DFT (r2SCAN) predicts that Ca2SnO4 in Imma has a softest optical mode frequency at q = 0 (negative if unstable) of 114.8 cm-1, an orientation-averaged phonon thermal conductivity at 300 K of 12.69 W/m·K and an average lattice thermal conductivity of the isotopically pure crystal at 300 K of 12.87 W/m·K.

DFT (PBEsol) predicts that C7 Ge5 Ti2 in R3m has an enthalpy of formation of 0.28 eV atom⁻¹.

DFT (PBEsol) predicts that Hf1 Ti1 Zn2 in Fm-3m (remark: doubtful) has an intrinsic resistivity at 300 K of 24.5 μΩ·cm.

PET-OMat-S (machine-learned potential) predicts that Sc2TiPtN in P4/mmm has a bulk elastic modulus of 142 GPa.

PET-OMat-S (machine-learned potential) predicts that Ba1 Ge1 Zn1 in P-6m2 has a bulk elastic modulus of 38 GPa.

Measurements on unstrained Au1 Sb1 Sr1 (P63/mmc) find a volume of 27.40 Å³/atom (diffraction). MACE-MPA-0 (machine-learned potential) gives Au1 Sb1 Sr1 in P-6m2 (uniaxial strain ∥ [11-20]: +0.8%) an atomic volume of 28.8 Å³/atom.

As measured, unstrained C1 Nb1 (phase not stated) has a band gap of 0 eV (a metal, no gap). PBEsol+DMFT predicts that C1 Nb1 in Cmcm (lattice fixed to that of NbB) has a computed bandgap of 0.00 eV.

PET-OMAD-S (machine-learned potential) predicts that MgZnSi2Sb4 in I-4 has a Hill-averaged shear modulus GH of 23.46 GPa, a Hill Young's modulus EH of 60.81 GPa, a stiffness matrix element C11 of 71.60 GPa, a stiffness matrix element C12 of 38.85 GPa, a stiffness matrix element C13 of 39.73 GPa and a stiffness matrix element C33 of 67.11 GPa.

SCAN gives Li3 Nb1 O4 in C2/m a computed lowest direct bandgap of 2.988 eV.

DFT-LDA predicts that Ba4Sr2Te3S3 in Cm (remark: doubtful: it includes the strain energy of another functional's geometry) has an enthalpy of formation of -2.06 eV atom⁻¹.

DFT-LDA gives AlNbO4 in F-43m a computed lowest direct bandgap of 5.041 eV.

DFT (r2SCAN) gives Bi1 Cu2 O4 Y1 in P-6m2 ((2,2) superlattice) an enthalpy of formation of -1.77 eV atom⁻¹.

DFT (PBEsol) predicts that Ag1 Mg1 P1 in P4/nmm has an atomic volume of 17.3 Å³/atom.

N12 predicts that Rb2KTlI4 in P2/m has a softest optical mode frequency at q = 0 (negative if unstable) of 20.23 cm-1.

DFT (PBEsol) gives Ba2 Ca1 S4 Sr1 in Cmmm a static dielectric constant ε0 of 18.8.

hybrid DFT (HSE06) gives LiSrSb in P4/nmm (on the lattice of LiBaSb) a computed lowest direct bandgap of 1.464 eV.

LDA+SOC gives KIrS2 in R-3m a hole effective mass (harmonic mean over directions) of 0.947 mₑ.

DFT (r2SCAN) predicts that Sc4La3BiO12 in P1 has an enthalpy of formation of -3.50 eV atom⁻¹.

HSE06+BSE predicts that La1 O6 Sr2 Ta1 in R-3 (remark: doubtful) has an electron–hole binding energy of the lowest direct excitonic state of 0.799 eV, a lowest optically allowed excitonic transition energy of 4.881 eV and a refractive index at 589 nm including excitonic effects of 2.132.

DFT (PBEsol) gives Hg1 O6 Ra2 Se1 in Fm-3m a computed bandgap of 0.00 eV.

PET-OMAD-S (machine-learned potential) predicts that Ga1 In2 La3 in P-3m1 has a softest optical mode frequency at q = 0 (negative if unstable) of 37.91 cm-1.

HSE06+D3(BJ) gives As2 H2 O6 Ti1 in P-3 a bulk elastic modulus of 36 GPa.

DFT (PBEsol) gives Mo4 Ta1 W1 in Cmmm an enthalpy of formation of -0.10 eV atom⁻¹.

DFT (PBEsol) gives Mo1 Ru3 in P63/mmc a density of electronic states g(E) within roughly 0.2 eV on either side of the Fermi level of 0.986 states/eV per atom.

DFT (PBEsol) predicts that NaLi3Cl4 in Imm2 has a hole effective mass (harmonic mean over directions) of 1.200 mₑ, a Hill-averaged shear modulus GH of 7.34 GPa, a Hill Young's modulus EH of 20.07 GPa, a frequency of the highest optical mode at Γ in the computed cell of 383.9 cm-1, a Poisson's ratio (Voigt–Reuss–Hill average) of 0.368 and an isotropic aggregate VP of 4.389 km s⁻¹.

DFT (PBEsol) predicts that Cr8NiPd in Cmmm (remark: doubtful) has a D_calc of 8.384 g/cm3, a mean nearest-neighbour distance of 2.433 angstrom, an a-axis length of 3.972 angstrom, a b of 20.11 angstrom, a cell parameter along the c axis of 2.882 angstrom and an average nearest-neighbor distance around Ni (CN = 8) of 2.473 angstrom.

hybrid DFT (HSE06) gives Ga1 Ir2 Ta1 in I4/mmm a computed bandgap of 0.00 eV.

PET-OMat-S+D3(BJ) (machine-learned potential) predicts that Mg1 O5 Ti1 Zr1 in Cmc21 (at p = 8 GPa) has an atomic volume of 11.9 Å³/atom.

hybrid DFT (HSE06) predicts that Al2 Hf5 in C2/m (at p = 6 GPa) has a softest optical mode frequency at q = 0 (negative if unstable) of 91.26 cm-1.

DFT (r2SCAN) gives Bi1 Cd1 In1 Mg1 in Pmmm (uniaxial strain ∥ [001]: -2.4%) an a-axis length of 4.352 angstrom, a b of 4.491 angstrom, a cell parameter along the c axis of 5.156 angstrom, a D_calc of 7.589 g/cm3, a mean nearest-neighbour distance of 3.127 angstrom and a min. Cd–1NN distance of 3.127 angstrom.

PET-OMat-S (machine-learned potential) predicts that N2 Sn1 Y1 in R-3m has a Hill-averaged shear modulus GH of 60.54 GPa, a Hill Young's modulus EH of 158.1 GPa, a stiffness matrix element C11 of 230.9 GPa, a stiffness matrix element C12 of 80.04 GPa, a stiffness matrix element C13 of 89.53 GPa and a stiffness matrix element C33 of 239.4 GPa.

PBEsol+DMFT gives Ba1 Ni2 O7 Sn2 in I4/mmm (remark: not the ground state) a computed bandgap of 2.28 eV.